At the r²SCAN level, HoCuPb (space group P6₃/mmc) (remark: metallic, and in good metals electrons carry most of the heat) shows a K/μ of 1.86, a P-wave velocity V_P of 3.50 km s⁻¹, a sound velocity v_T (shear mode) of 1.96 km s⁻¹, an average sound velocity of 2.18 km s⁻¹, a Debye temperature θ_D of 231 K and a theoretical minimum κ_L of 0.52 W/mK.
At the r²SCAN level, NASICON-type rubidium zirconium phosphate shows a K/μ of 2.44, a P-wave velocity V_P of 7.46 km s⁻¹, a sound velocity v_T (shear mode) of 3.84 km s⁻¹, an average sound velocity of 4.30 km s⁻¹, a Debye temperature θ_D of 520 K and a theoretical minimum κ_L of 1.4 W/mK.
At the r²SCAN+rVV10 level, Mo₂Sb₂O₁₁ (space group R3̄m) shows a K/μ of 1.78, a P-wave velocity V_P of 4.62 km s⁻¹, a sound velocity v_T (shear mode) of 2.62 km s⁻¹, an average sound velocity of 2.91 km s⁻¹, a Debye temperature θ_D of 352 K and a theoretical minimum κ_L of 0.90 W/mK.
According to r²SCAN, CoNb₃S₆ (space group P6₃22) (remark: metallic, and in good metals electrons carry most of the heat) has a K/μ of 1.38, a P-wave velocity V_P of 5.79 km s⁻¹, a sound velocity v_T (shear mode) of 3.51 km s⁻¹, an average sound velocity of 3.88 km s⁻¹, a Debye temperature θ_D of 445 K and a theoretical minimum κ_L of 1.1 W/mK.
At the r²SCAN level, Sr2BiScO6 (space group P21/c) shows a K/μ of 1.82, a P-wave velocity V_P of 6.22 km s⁻¹, a sound velocity v_T (shear mode) of 3.50 km s⁻¹, an average sound velocity of 3.90 km s⁻¹, a Debye temperature θ_D of 484 K and a theoretical minimum κ_L of 1.3 W/mK.
According to r²SCAN, NbFeB3 (space group Cmcm) (remark: metallic, and in good metals electrons carry most of the heat) has a K/μ of 1.23, a P-wave velocity V_P of 8.82 km s⁻¹, a sound velocity v_T (shear mode) of 5.51 km s⁻¹, an average sound velocity of 6.07 km s⁻¹, a Debye temperature θ_D of 874 K and a theoretical minimum κ_L of 2.6 W/mK.
According to r²SCAN, Mg5NiPt6 (space group Immm) (remark: metallic, and in good metals electrons carry most of the heat) has a K/μ of 2.26, a P-wave velocity V_P of 4.36 km s⁻¹, a sound velocity v_T (shear mode) of 2.30 km s⁻¹, an average sound velocity of 2.57 km s⁻¹, a Debye temperature θ_D of 310 K and a theoretical minimum κ_L of 0.82 W/mK.
According to r²SCAN, Nb5Pt3 (space group Cmmm) (remark: metallic, and in good metals electrons carry most of the heat) has a K/μ of 3.29, a P-wave velocity V_P of 4.90 km s⁻¹, a sound velocity v_T (shear mode) of 2.28 km s⁻¹, an average sound velocity of 2.57 km s⁻¹, a Debye temperature θ_D of 298 K and a theoretical minimum κ_L of 0.80 W/mK.
According to r²SCAN, RuPdGa₂ (space group P4/mmm) (remark: metallic, and in good metals electrons carry most of the heat) has a K/μ of 2.54, a P-wave velocity V_P of 5.29 km s⁻¹, a sound velocity v_T (shear mode) of 2.68 km s⁻¹, an average sound velocity of 3.01 km s⁻¹, a Debye temperature θ_D of 372 K and a theoretical minimum κ_L of 1.0 W/mK.
According to r²SCAN, LaRh₂As₂ (space group P4/nmm) (remark: metallic, and in good metals electrons carry most of the heat) has a K/μ of 2.74, a P-wave velocity V_P of 4.89 km s⁻¹, a sound velocity v_T (shear mode) of 2.42 km s⁻¹, an average sound velocity of 2.72 km s⁻¹, a Debye temperature θ_D of 305 K and a theoretical minimum κ_L of 0.77 W/mK. When LaRh2As2 (P4/nmm) is measured, the Debye temperature is 300 K (tetragonal CaBe2Ge2-type, single crystal, calorimetric, relaxation calorimetry).
According to r²SCAN, NdRhSn (space group P6̄2m) (remark: metallic, and in good metals electrons carry most of the heat) has a K/μ of 3.23, a P-wave velocity V_P of 4.08 km s⁻¹, a sound velocity v_T (shear mode) of 1.91 km s⁻¹, an average sound velocity of 2.15 km s⁻¹, a Debye temperature θ_D of 228 K and a theoretical minimum κ_L of 0.56 W/mK.
At the r²SCAN level, V₃Ru₄Ga (space group Pmmm) (remark: metallic, and in good metals electrons carry most of the heat) shows a K/μ of 2.20, a P-wave velocity V_P of 6.43 km s⁻¹, a sound velocity v_T (shear mode) of 3.42 km s⁻¹, an average sound velocity of 3.82 km s⁻¹, a Debye temperature θ_D of 480 K and a theoretical minimum κ_L of 1.3 W/mK.
According to r²SCAN, Cs₃ZnH₅ (space group I4/mcm) has a K/μ of 1.54, a P-wave velocity V_P of 2.60 km s⁻¹, a sound velocity v_T (shear mode) of 1.53 km s⁻¹, an average sound velocity of 1.70 km s⁻¹, a Debye temperature θ_D of 178 K and a theoretical minimum κ_L of 0.39 W/mK.
According to r²SCAN, Y₃PdPtAgIn₃ (space group P6̄) (remark: metallic, and in good metals electrons carry most of the heat) has a K/μ of 2.24, a P-wave velocity V_P of 4.15 km s⁻¹, a sound velocity v_T (shear mode) of 2.19 km s⁻¹, an average sound velocity of 2.45 km s⁻¹, a Debye temperature θ_D of 260 K and a theoretical minimum κ_L of 0.60 W/mK.
According to r²SCAN, Ti2Cu3Si (space group P63/mmc) (remark: metallic, and in good metals electrons carry most of the heat) has a K/μ of 1.69, a P-wave velocity V_P of 6.62 km s⁻¹, a sound velocity v_T (shear mode) of 3.81 km s⁻¹, an average sound velocity of 4.23 km s⁻¹, a Debye temperature θ_D of 532 K and a theoretical minimum κ_L of 1.4 W/mK.
According to r²SCAN, MnPtCu₂ (space group I4/mmm) (remark: metallic, and in good metals electrons carry most of the heat) has a K/μ of 2.60, a P-wave velocity V_P of 4.62 km s⁻¹, a sound velocity v_T (shear mode) of 2.33 km s⁻¹, an average sound velocity of 2.61 km s⁻¹, a Debye temperature θ_D of 328 K and a theoretical minimum κ_L of 0.92 W/mK.
According to r²SCAN, MgPd₂Ag (space group P4/mmm) (remark: metallic, and in good metals electrons carry most of the heat) has a K/μ of 2.93, a P-wave velocity V_P of 4.48 km s⁻¹, a sound velocity v_T (shear mode) of 2.17 km s⁻¹, an average sound velocity of 2.44 km s⁻¹, a Debye temperature θ_D of 289 K and a theoretical minimum κ_L of 0.78 W/mK.
According to r²SCAN, Sr₂F₅ (space group Ibam) (remark: metallic, and in good metals electrons carry most of the heat) has a K/μ of 1.95, a P-wave velocity V_P of 5.25 km s⁻¹, a sound velocity v_T (shear mode) of 2.90 km s⁻¹, an average sound velocity of 3.23 km s⁻¹, a Debye temperature θ_D of 399 K and a theoretical minimum κ_L of 1.1 W/mK.
At the r²SCAN level, Sr₂BiCu₃O₆ (space group P4/mmm) shows a K/μ of 2.67, a P-wave velocity V_P of 5.17 km s⁻¹, a sound velocity v_T (shear mode) of 2.58 km s⁻¹, an average sound velocity of 2.90 km s⁻¹, a Debye temperature θ_D of 357 K and a theoretical minimum κ_L of 0.98 W/mK.
At the r²SCAN level, TiRuPtAl (space group I4̄m2) (remark: metallic, and in good metals electrons carry most of the heat) shows a K/μ of 2.01, a P-wave velocity V_P of 5.88 km s⁻¹, a sound velocity v_T (shear mode) of 3.22 km s⁻¹, an average sound velocity of 3.59 km s⁻¹, a Debye temperature θ_D of 439 K and a theoretical minimum κ_L of 1.2 W/mK.
According to r²SCAN, Pd3Pt4Al2 (space group C2/m) (remark: metallic, and in good metals electrons carry most of the heat) has a K/μ of 4.02, a P-wave velocity V_P of 4.48 km s⁻¹, a sound velocity v_T (shear mode) of 1.93 km s⁻¹, an average sound velocity of 2.19 km s⁻¹, a Debye temperature θ_D of 265 K and a theoretical minimum κ_L of 0.77 W/mK.
At the r²SCAN+U level, Ba₂LaTi₂O₇ (space group I4/mmm) (remark: metallic, and in good metals electrons carry most of the heat) shows a K/μ of 2.01, a P-wave velocity V_P of 6.08 km s⁻¹, a sound velocity v_T (shear mode) of 3.33 km s⁻¹, an average sound velocity of 3.71 km s⁻¹, a Debye temperature θ_D of 458 K and a theoretical minimum κ_L of 1.2 W/mK.
At the r²SCAN+U level, Sr₂MnSi₂O₇ (space group P4̄2₁m) shows a K/μ of 2.36, a P-wave velocity V_P of 6.07 km s⁻¹, a sound velocity v_T (shear mode) of 3.16 km s⁻¹, an average sound velocity of 3.53 km s⁻¹, a Debye temperature θ_D of 434 K and a theoretical minimum κ_L of 1.2 W/mK.
At the r²SCAN+rVV10 level, C₇H₆AgN₅ (space group P2₁/c) shows a K/μ of 2.50, a P-wave velocity V_P of 3.93 km s⁻¹, a sound velocity v_T (shear mode) of 2.01 km s⁻¹, an average sound velocity of 2.25 km s⁻¹, a Debye temperature θ_D of 313 K and a theoretical minimum κ_L of 0.97 W/mK.